| Formula | Space group | Case | Theory | Remark | Result | measured |
|---|---|---|---|---|---|---|
| ordered Sn0.5Ge0.5O2 | Cmmm, no. 65 | - | PBEsol+D3(BJ) | - | lowest q = 0 optical phonon frequency ν_opt (minus sign if imaginary) 37.26 cm-1 | - |
| cobalt (Co) | Fd-3m, no. 227 | - | GGA-PBEsol | - | lowest q = 0 optical phonon frequency ν_opt (minus sign if imaginary) 39.22 cm-1 | - |
| InGa3Se3S | P3m1 | - | PET-OMat-S+D3(BJ) (machine-learned potential) | - | lowest q = 0 optical phonon frequency ν_opt (minus sign if imaginary) 22.65 cm-1 | - |
| tin monosulfide (SnS) | - | 2D sheet | PET-OMat-S (machine-learned potential) | - | lowest q = 0 optical phonon frequency ν_opt (minus sign if imaginary) 52.19 cm-1 | - |
| antiperovskite SnCa3O | - | +1.5% biaxial strain in the (001) plane, other dimensions held | GGA-PBEsol | - | lowest q = 0 optical phonon frequency ν_opt (minus sign if imaginary) 109.4 cm-1 | - |
| magnesium titanate (MgTiO3) | R3m, no. 160 | - | PBEsol+U | - | lowest q = 0 optical phonon frequency ν_opt (minus sign if imaginary) -111.6 cm-1 | - |
| ZrSnCa2O6 | Fm-3m, no. 225 | - | PET-MAD-S 1.6+D3(BJ) (machine-learned potential) | - | lowest q = 0 optical phonon frequency ν_opt (minus sign if imaginary) -238.3 cm-1 | - |
| hexagonal cadmium sulfide | - | -0.8% biaxial strain in the (0001) plane | GGA-PBE | - | lowest q = 0 optical phonon frequency ν_opt (minus sign if imaginary) 44.57 cm-1 | - |
| Sr2K5As3 | I4/mmm, no. 139 | - | MACE-MPA-0 (machine-learned potential) | - | lowest q = 0 optical phonon frequency ν_opt (minus sign if imaginary) 39.25 cm-1 | - |
| Ba3GeO5 | I4/mcm, no. 140 | - | rigid-ion Morse (force field) | - | lowest q = 0 optical phonon frequency ν_opt (minus sign if imaginary) 66.01 cm-1 | - |
| cuprite (cuprous oxide) | - | - | DFT-LDA | - | lowest q = 0 optical phonon frequency ν_opt (minus sign if imaginary) 62.87 cm-1 | - |
| brucite-type H2CdO2 | - | -0.5% uniaxial strain along [0001] | PBE+D3(BJ) | - | lowest q = 0 optical phonon frequency ν_opt (minus sign if imaginary) 233.2 cm-1; average ε∞ 3.543; orientationally averaged refractive index in the long-wavelength limit 1.882; birefringence (ne − no) -0.209 | unstrained H2CdO2 (P-3m1): refractive index 1.802 (at 589 nm, middle principal value) |
| Ag6SiSb | Pmm2, no. 25 | - | PET-OMAD-S (machine-learned potential) | - | lowest q = 0 optical phonon frequency ν_opt (minus sign if imaginary) 42.57 cm-1 | - |
| Bi2Ba2Te5 | P-3m1, no. 164 | on the lattice of Pb2Bi2Te5 | r²SCAN+rVV10 | - | lowest q = 0 optical phonon frequency ν_opt (minus sign if imaginary) -32.16 cm-1 | - |
| β-silicon nitride | - | -2.4% biaxial strain in the (0001) plane, other dimensions held | GGA-PBEsol | - | lowest q = 0 optical phonon frequency ν_opt (minus sign if imaginary) 155.1 cm-1; average ε∞ 4.266 | unstrained Si3N4 (P63/m): electronic permittivity 4 |
| GaIn2K | F-43m, no. 216 | - | PET-MAD-S 1.6 (machine-learned potential) | - | lowest q = 0 optical phonon frequency ν_opt (minus sign if imaginary) 73.03 cm-1 | - |
| HfZnP2 | R3m, no. 160 | at 1 GPa | GGA-PBE | - | lowest q = 0 optical phonon frequency ν_opt (minus sign if imaginary) 44.57 cm-1 | - |
| CdCl2-type cobalt chloride | R-3m, no. 166 | +1.6% uniaxial strain along [11-20], other dimensions held | rVV10 | - | lowest q = 0 optical phonon frequency ν_opt (minus sign if imaginary) 148.7 cm-1 | - |
| bismuth oxyselenide (Bi2O2Se) | I4/mmm, no. 139 | +4.5% uniaxial strain along [001], other dimensions held | PBE+D3(BJ) | - | lowest q = 0 optical phonon frequency ν_opt (minus sign if imaginary) 27.52 cm-1 | - |
| Sb3As | R-3m, no. 166 | -1.5% biaxial strain in the (0001) plane | GGA-PBE | - | lowest q = 0 optical phonon frequency ν_opt (minus sign if imaginary) 43.71 cm-1 | - |
| PbAl2ZrO6 | P-3m1 | - | SevenNet-l3i5 (machine-learned potential) | - | lowest q = 0 optical phonon frequency ν_opt (minus sign if imaginary) 52.75 cm-1 | - |
| 2H-tungsten diselenide | P63/mmc, no. 194 | -4.5% biaxial strain in the (0001) plane | PBE+D3(BJ) | - | lowest q = 0 optical phonon frequency ν_opt (minus sign if imaginary) 29.00 cm-1; average ε∞ 13.58; orientationally averaged refractive index in the long-wavelength limit 3.685 | unstrained WSe2 (P63/mmc): refractive index 4.5 |
| titanium monosulfide (TiS) | P63/mmc, no. 194 | +1.5% uniaxial strain along [11-20] | vdW-DF-C09 | - | lowest q = 0 optical phonon frequency ν_opt (minus sign if imaginary) 246.4 cm-1 | - |
| ordered Ge0.625Si0.375 | P3m1, no. 156 | - | DFT-LDA | - | lowest q = 0 optical phonon frequency ν_opt (minus sign if imaginary) 55.76 cm-1 | - |
| HfZnNa2O4 | C2/m, no. 12 | +1.2% shear strain between [010] and [100] | r²SCAN | - | lowest q = 0 optical phonon frequency ν_opt (minus sign if imaginary) 108.0 cm-1 | - |
| Ga2InScO6 | P3m1, no. 156 | - | GGA-PBEsol | - | lowest q = 0 optical phonon frequency ν_opt (minus sign if imaginary) 77.56 cm-1; average ε∞ 4.659; orientationally averaged refractive index in the long-wavelength limit 2.159 | - |
| ZnSiSb2 | I-42d | - | PET-OMAD-S (machine-learned potential) | - | lowest q = 0 optical phonon frequency ν_opt (minus sign if imaginary) 60.18 cm-1 | - |
| V3As2Se3 | P-62m, no. 189 | - | PET-OMat-S (machine-learned potential) | not the ground state | lowest q = 0 optical phonon frequency ν_opt (minus sign if imaginary) 49.53 cm-1 | - |
| VN | P63/mmc | -3% biaxial strain in the (0001) plane, other dimensions held | PET-OMat-S (machine-learned potential) | - | lowest q = 0 optical phonon frequency ν_opt (minus sign if imaginary) 257.1 cm-1 | - |
| Zn2Mg5O7 | C2/m, no. 12 | +3% uniaxial strain along [010] | GGA-PBEsol | - | lowest q = 0 optical phonon frequency ν_opt (minus sign if imaginary) 147.9 cm-1; average ε∞ 3.792; orientationally averaged refractive index in the long-wavelength limit 1.947 | - |
| Mn2FeNi3 | Pmmm | - | MEAM (force field) | doubtful: it relaxed to a cell whose proportions differ from the given one's by over 8% | lowest q = 0 optical phonon frequency ν_opt (minus sign if imaginary) 96.31 cm-1 | - |
| hafnium monosilicide (HfSi) | Cmmm, no. 65 | - | GGA-PBE | - | lowest q = 0 optical phonon frequency ν_opt (minus sign if imaginary) 98.56 cm-1 | - |